Simulation summary

Within HSE06@PBE, the (100) facet of β-gallium oxide [C2/m] (film thickness 12.1 Å) is found to have a theoretical band gap of 3.6 eV. Experiment gives bulk Ga2O3 (β, C2/m) an optical gap of 4.7 eV (single crystal, (100) face, UV transmission). Within HSEsol, B1 sodium iodide is found to have a theoretical band gap of 4.6 eV. Experiment gives it a band gap of 6.0 eV. Within PBE0@PBE, a two-dimensional (2D) nanosheet of trigonal BiSbI₆ [P312] (2 monolayers) is found to have a theoretical band gap of 3.4 eV. The (112̄0) facet of trigonal calcium zirconate [P3m1] (film thickness 7.1 Å) was studied in HSE06@PBE, where its theoretical band gap equals 4.8 eV. Within DFT-LDA, the (010) surface of GeSi2N4 [P21/m] (4.4 Å film) is found to have a theoretical band gap of 0.7 eV. triclinic TaYBr₃Cl₅ [P1] was studied in HSE06@PBE, where its theoretical band gap equals 2.8 eV. Within HSE06@PBE, the (311) facet of antifluorite lithium telluride (film thickness 11.8 Å) is found to have a theoretical band gap of 3.0 eV. The (100) facet of orthorhombic iron diselenide (film thickness 11.8 Å) was studied in DFT-LDA, where its theoretical band gap equals 0.0 eV. Experiment gives bulk FeSe2 (Pnnm) a band gap of 0.9 eV. Within RPBE, the (100) surface of TiGeO4 [Cmmm] (9.6 Å film) is found to have a theoretical band gap of 1.1 eV. rhombohedral PbMgSSe [R3m] was studied in HSE, where its theoretical band gap equals 1.4 eV. The (112̄0) facet of trigonal strontium digermanide [P3̄m1] (film thickness 8.2 Å) was studied in GGA-PBEsol, where its theoretical band gap equals 0.0 eV. Within DFT-LDA, tetragonal Al₂NiTa [I4̄m2] is found to have a theoretical band gap of 0.0 eV. Within HSE, cubic LiAgS [F4̄3m] is found to have a theoretical band gap of 1.6 eV. cubic AgYCs₂F₆ [Fm3̄m] was studied in HSE06+D3(BJ), where its theoretical band gap equals 5.3 eV. A two-dimensional (2D) nanosheet of 3R-gallium selenide (2 monolayers) was studied in HSE06@PBE, where its theoretical band gap equals 2.4 eV. In the lab, GaSe (R3m) shows a band gap of 2.3 eV (film, doped, 3 layers, 77 K, Scanning tunnelling spectroscopy). monoclinic Si₈Ge₇C [Pm] was studied in GGA-PBEsol, where its theoretical band gap equals 0.0 eV. monoclinic HfSiC₂ [Cm] was studied in PBE0@PBE, where its theoretical band gap equals 2.2 eV. orthorhombic Zn₃CdMg₂O₆ [Pmmm] was studied in PBE0@PBE, where its theoretical band gap equals 3.3 eV. The (100) facet of tetragonal LaSbOSe₂ [P4/nmm] (film thickness 6.1 Å) was studied in HSEsol, where its theoretical band gap equals 0.0 eV. Experimentally, bulk LaSbOSe2 (P4/nmm) has a band gap of 1.0 eV (powder, diffuse reflectance). Within HSE06@PBE, orthorhombic Be₃Cd₂Mg₃S₈ [Cmm2] is found to have a theoretical band gap of 3.9 eV. Within PBE+D3(BJ), trigonal CdSiS₃ [P3m1] is found to have a theoretical band gap of 0.0 eV. Within r²SCAN, dyscrasite (Ag₃Sb) [Pmm2] is found to have a theoretical band gap of 0.0 eV. In experiments on Ag3Sb (phase not stated), the band gap is 0 eV (metallic, no gap). Within rVV10+U, tetragonal HZO [I4₁/a] is found to have a theoretical band gap of 4.4 eV. The (010) facet of M'-yttrium tantalate (film thickness 16.6 Å) was studied in HSE06@PBE, where its theoretical band gap equals 6.0 eV. As measured, YTaO4 (P2/c) has an optical gap of 5.1 eV (at an unstated temperature, from absorption and luminescence, on a powder).